formula; space group; case; method; remark; result; measured
AgO₄Ru(010); P1̄, no. 2; film 4.8 angstroms in thickness; HSE12s; doubtful: it includes the strain energy of another functional's geometry; surface energy 0.24 J/m2; -
Fe2Pt; I41/amd; (001) surface, 11.3 Å film; PBEsol; -; work function 4.95 eV; -
LuWO4; P2/c; (010) surface, 11.0 Å film; HSE06; -; ionization energy 3.62 eV; -
La₂PtSi₂(010); C2/m, no. 12; film 8.6 angstroms in thickness; PBEsol; -; work function 3.36 eV; -
Sn₄Sr(110); Cmcm, no. 63; film 13.7 angstroms in thickness; PBEsol; -; theoretical band gap 0.00 eV; bulk Sn4Sr (Cmcm): band gap = 0 eV (a metal, no gap)
BCPdY; -; (100)-oriented film, ~9 Å thick, indexed on the ordered crystal's axes, outermost Pd replaced by Cu; PBEsol; -; work function 3.48 eV; -
Hf₃InN₄Zr₂; Cm, no. 8; -; PET-MAD-S 1.6 (machine-learned potential); -; energy of formation -1.05 eV/atom; -
AlCoNb; I4mm, no. 107; -; HSE03; -; "density of states within about 0.4 eV of the Fermi level 0.375 states/eV per atom; spin polarisation near the Fermi level -10.44 %; largest spin moment on one atom 1.715 μB"; -
Ag₂HgSe₃SiTe(010); Cm, no. 8; film 16.7 angstroms in thickness; HISS+SOC; -; theoretical band gap 1.77 eV; -
Ba₆Ga₂O; P2₁/c, no. 14; -; optB88-vdW; -; density of states within about 0.4 eV of the Fermi level 0.936 states/eV per atom; -
Th2NAsO; P3m1; neutral N vacancy, 30-atom cell, from the pure elements; HSE06; doubtful: it includes the strain energy of another functional's geometry; defect formation energy 3.73 eV; -
STi₃; Cmcm, no. 63; -; HSE12; -; theoretical band gap 0.00 eV; STi3 (phase not stated): band gap = 0 eV (metallic, no gap)
CoGe₂Nb(100); P4/nmm, no. 129; film 12.9 angstroms in thickness; HSE03; doubtful: it includes the strain energy of another functional's geometry; surface energy 2.01 J/m2; -
SiSn₂Sr₆; P6̄2m, no. 189; -; r2SCAN+D3(BJ)+SOC; doubtful: it includes the strain energy of another functional's geometry; energy of formation -0.64 eV/atom; -
ilmenite CdO₃Sn; -; Sc_Sn, 1 of 8 replaced; BLYP; -; "net spin moment of the cell 1 μB; largest spin moment on one atom 0.105 μB"; -
BiSb₃Sc₆Te₂; C2, no. 5; -; SOGGA; -; density of states within about 0.4 eV of the Fermi level 0.458 states/eV per atom; -